Simulation summary

| crystal | space group | system | functional | remark | magnetic moment per atom [μ_B/atom] | experiment |
|---|---|---|---|---|---|---|
| MgBi2CrO6 | R3, no. 146 | - | DFT-r2SCAN | - | 0.20 | - |
| HfVN2 | P4/mmm | - | DFT-PBEsol | doubtful | 0.24 | - |
| Sr2ZrRuO6 | I4/m, no. 87 | -4.5% equibiaxial strain in (001) | DFT (LDA) | - | 0.17 | - |
| Na3VGe2O7 | P6_3/mmc, no. 194 | - | PBE+U | - | 0.15 | - |
| Mn2Fe3 | Fmmm, no. 69 | -1.2% equibiaxial strain in (001) | optB88-vdW | - | 1.52 | - |
| Na8Cu3V2O10 | Cm, no. 8 | - | PBE+U | - | 0.30 | - |
| Co2Pd | Cmcm, no. 63 | ferromagnetically ordered | DFT-PBE | - | 1.27 | - |
| CsCrS2O8 | P321, no. 150 | - | DFT-r2SCAN | - | 0.00 | CsCrS2O8 (P-3): saturation moment per atom 0.25 μB (powder, 1.8 K, magnetisation against field) |
| SrMnPt | Imma, no. 74 | - | DFT-PBEsol | not the ground state | 1.24 | - |
| Ba2RuNbO6 | P4/mmm, no. 123 | - | PW91 | - | 0.13 | - |
| α-manganese sulphate | - | +0.8% [010] uniaxial strain | DFT-PBE | - | 0.83 | - |
| Co2VMoO8 | C2/m, no. 12 | - | PBE+U | - | 0.08 | - |